When RbTlHgS2 [P2/c] is calculated with DFT-PBEsol, the mean electron mass is 0.40 electron masses. When ZrOHI [R-3m] is calculated with PET-OMAD-S+D3(BJ) (machine-learned potential), the lowest optical phonon at the zone centre (negative if imaginary) is 58.07 cm⁻¹. When HgIn4Bi4Se [R3m] is calculated with GAM, the energy of formation is 0.03 eV per atom. We ran TASK on Ga2AlBP4 [P3m1] (-1.5% biaxial strain in the (10-10) plane) and found that its calculated smallest direct gap is 1.039 eV. We ran PET-OMat-S (machine-learned potential) on KMnTe2 [I-4m2] and found that its lowest optical phonon at the zone centre (negative if imaginary) is 45.82 cm⁻¹. When LaLi2InO4 [P-3m1] is calculated with r²SCAN+D3(BJ)-ATM (remark: without LO-TO splitting), the top optical phonon is 897 cm⁻¹. When NiMoO3 [R-3] (-1% biaxial strain in the (0001) plane) is calculated with DFT (r2SCAN), the calculated band gap is 0.00 eV. When Ti3AlN2 [P63/mmc] is calculated with SevenNet-l3i5 (machine-learned potential), the volume is 12.0 Å³ per atom. When Be2CdZnSe4 [Amm2] is calculated with rMGGAC, the calculated smallest direct gap is 3.187 eV. We ran DFT (r2SCAN) on Nb3Mo2Rh [P4/mmm] and found that its resistivity times mean free path, ρλ (along c) is 18.69 10⁻¹⁶ Ω m². We ran MGGAC on NaLaAuP [F-43m] and found that its mean electron mass is 0.20 electron masses. When Pb2GeSi9 [P3m1] is calculated with PET-MAD-S 1.6 (machine-learned potential) (remark: without LO-TO splitting), the top optical phonon is 476 cm⁻¹. We ran DFT-PBEsol on Cd3SSeTe [Imm2] and found that its bulk modulus is 51 GPa. When Hf2Ti3ZrN6 [P-3m1] is calculated with DFT (LDA) (remark: doubtful: it includes the strain energy of another functional's geometry), the energy of formation is -2.15 eV per atom. When CdCu2SiSe4 [I-42m] is calculated with DFT (r2SCAN), the volume is 22.4 Å³ per atom. Experiment gives unstrained CdSe (P63mc) a volume of 28.05 Å³/atom (diffraction). When zinc-blende CdSe [F-43m] (-1% uniaxial strain along [110]) is calculated with WC, the volume is 28.0 Å³ per atom. We ran DFT-PBEsol on BaRhIrGa2 [I-4m2] and found that its lowest optical phonon at the zone centre (negative if imaginary) is 91.48 cm⁻¹, its resistivity from phonons at 300 K (in the basal plane) is 33.15 μΩ cm, its resistivity from phonons at 300 K (along c) is 38.79 μΩ cm, its electron-phonon coupling constant λ is 0.231 and its electrons' mean free path at 300 K is 12.03 nm. We ran PET-MAD-S 1.6 (machine-learned potential) on BaCdIn3 [I-4m2] (+1% uniaxial strain along [100]) (remark: without LO-TO splitting) and found that its top optical phonon is 158 cm⁻¹. When HfTiNbSn [P4mm] is calculated with hybrid DFT (HSE06), the elastic constant C13 is 95.76 GPa, the elastic constant C33 is 204.8 GPa, the elastic constant C44 is 79.26 GPa, the Poisson's ratio (Hill average) is 0.307, the longitudinal speed of sound in a polycrystal is 4.747 km/s and the transverse speed of sound in a polycrystal is 2.507 km/s. When TiMnRhGe [F-43m] is calculated with HSEsol (remark: without LO-TO splitting), the top optical phonon is 291 cm⁻¹. When Mg3SSe2 [Immm] (at 5 GPa) is calculated with hybrid DFT (HSE06), the calculated smallest direct gap is 3.048 eV. When wurtzite ZnSe [P63mc] (+2% biaxial strain in the (11-20) plane, other dimensions held) is calculated with PET-OMat-S (machine-learned potential), the energy relative to the unstrained cell is 7.438 meV/atom and the mean in-plane stress, positive in tension is 2.431 GPa. When CdZnSi2SbP3 [P1] is calculated with DFT-PBEsol, the bulk modulus is 76 GPa. When Cs2TeS2 [Cmc21] is calculated with DFT (r2SCAN), the static permittivity is 8.1.